La3Os4Ir2 [P-3m1]; r2SCAN+rVV10; volume: 19.0 Å³/atom
cubic NpAl₃ [Pm-3m, cubic]; r2SCAN meta-GGA; largest atomic moment: 3.54 μB; magnetisation: 0.00 T; size of the spin polarisation at Fermi level: 0.00 %; lead of parallel spins over the best other order: -125 meV per magnetic atom; vs measured: ordered moment = 1.3 μB (for Np, roughly, at a low temperature, by neutron diffraction and Mössbauer spectroscopy, on a polycrystal)
cubic Zr₅Cu₁₆Zn₃ [P-43m, cubic], (211)-oriented surface; r2SCAN meta-GGA; surface energy: 1.74 J/m2
monoclinic Zn₄GaAlAs₂Se₄ [P2, monoclinic]; r2SCAN meta-GGA; binding energy of a hydrogen-like donor: 15.9 meV; orbital radius of a hydrogen-like donor: 42.7 Å; static permittivity that screens a point charge: 10.6
orthorhombic BeSiN2 [Pna21]; BEEF-vdW; volume: 8.5 Å³/atom; vs measured: volume = 8.36 Å³/atom (diffraction)
orthorhombic HgCd₂Te₂Se [Cmc2₁, orthorhombic], (100)-oriented surface; r2SCAN+rVV10; surface energy: 0.31 J/m2
Hf16Ta4TlC16Sb8 [C2/m]; r2SCAN+rVV10; volume: 17.1 Å³/atom
Ni7Pd2 [Immm]; r2SCAN meta-GGA (remark: 75% if the elements aren't told apart); share of the equilibrium shape on its main form of face: 45 %
rhombohedral InAlO₃ [R3m, rhombohedral], (01-15)-oriented surface; r2SCAN meta-GGA; surface energy: 1.11 J/m2
monoclinic AlRhTe₄ [P2/m, monoclinic]; r2SCAN+D4; volume: 25.3 Å³/atom
tetragonal KLiZnGeP₄ [I-4, tetragonal]; r2SCAN meta-GGA; volume: 23.4 Å³/atom
monoclinic PdGa₅Al₃O₁₄ [Cm, monoclinic]; r2SCAN meta-GGA; volume: 10.4 Å³/atom
orthorhombic Sr₂PtO₃ [Imm2, orthorhombic]; HSE06 hybrid DFT; calculated band gap: 1.95 eV
orthorhombic Nb₂Mn₂FeSi [Cmcm, orthorhombic], element: Mn, temperature: 1400, vacancies: 2; PET-OMat, by classical dynamics (remark: an upper limit); log10 of Mn's tracer diffusion coefficient (or its upper limit) at 1400 K with 2% of its sites empty, in dynamics under a universal potential: -8.20 cm²/s
rhombohedral LaGaF [R-3m, rhombohedral]; r2SCAN+rVV10; volume: 20.3 Å³/atom
RhAuSn2 [C2/m]; r2SCAN meta-GGA; density: 10.85 g/cm³; energy above competing phases: -31 meV/atom; cohesive energy: 4.19 eV/atom; states at Fermi level: 0.37 per eV per atom